Compound & Space group & System & Functional & Remark & Result & measured \\
\hline
Ca16NiSi7O32 & P1 & - & r²SCAN & - & magnetic moment 0.04 Bohr magnetons per atom & - \\
Ag2BeSiSe4 & I-4 & - & r²SCAN+rVV10 & - & calculated VBM–CBM gap 1.89 eV & - \\
(113) CrNi12Zn3 surface & P4/mmm & - & r²SCAN & - & surface energy γ 2.10 J/m² & - \\
Cd2STe & Cm & - & r²SCAN+rVV10 & - & magnetic moment 0.00 Bohr magnetons per atom & - \\
Bi2InPu & P4/mmm & - & r²SCAN & - & Wulff shape elongation 1.04; flatness of the Wulff construction 1; Wulff-averaged surface energy 0.48 J/m²; formation energy ΔE_f for a 5 nm crystallite -0.318 eV per atom; sphericity of the Wulff shape 0.92 & - \\
(211) antiperovskite Cu3NZn surface & - & - & r²SCAN & on (211), next to Cu & ΔE‡_diss from H2(g) (r²SCAN) 0.67 eV; DFT-r2SCAN energy of side-by-side H2 dissociation products 0.12 eV; E_TS for H2 dissociation in r2SCAN 0.67 eV & - \\
C16PdSi15 & Cm & - & r²SCAN & - & bulk modulus B 222 GPa & - \\
F16Mn7 & P-1 & - & r²SCAN+U, with faces that a learned potential relaxed and DFT didn't & - & nanoparticle formation energy ΔE_f at a size of 5 nm, using slab models relaxed only with a machine-learned interatomic potential -2.814 eV per atom & - \\
GeSe2Sr & P2_1/c & - & r²SCAN & - & clamped-ion permittivity ε_∞ computed with the r2SCAN functional 6.81 & - \\
MgIn2O4 & P4122 & Mn on Mg's site & the study of a defect (r²SCAN, against HSE06's band edges) & - & ΔH_f of the defect at E_F = E_VBM + E_g/2 in its most favorable growth limit -1.87 eV & - \\
CsCl-type CoHf & - & - & r²SCAN & - & V/N 15.8 A^3/atom & volume 15.84 Å³/atom (diffraction) \\
(010) fergusonite O4TaY surface & C2/c & - & HSE06, as a correction to r²SCAN & - & HSE06 electron affinity 2.90 eV; ionization potential from the HSE06 hybrid functional 8.61 eV & - \\
monoclinic CdO6Sr2W & - & - & G0W0 with spin-orbit coupling & - & calculated VBM–CBM gap 5.05 eV & - \\
(001) Cu2V surface & P4/nmm & slab: large & r²SCAN & - & r²SCAN adsorption energy of H -0.03 eV; energy of adsorption of CO (r²SCAN meta-GGA) -0.90 eV; E_ads(H) − E_ads(CO) (r²SCAN) 0.87 eV & - \\
(01-12) BiO2Zr2 surface & P-3m1 & - & r²SCAN+rVV10 & perhaps lowered by a distortion & surface energy γ 0.92 J/m² & - \\
CdO3Zn2 & Cc & - & r²SCAN & - & area fraction of the dominant facet family in the Wulff shape 34 %; sphericity of the Wulff shape 0.90 & - \\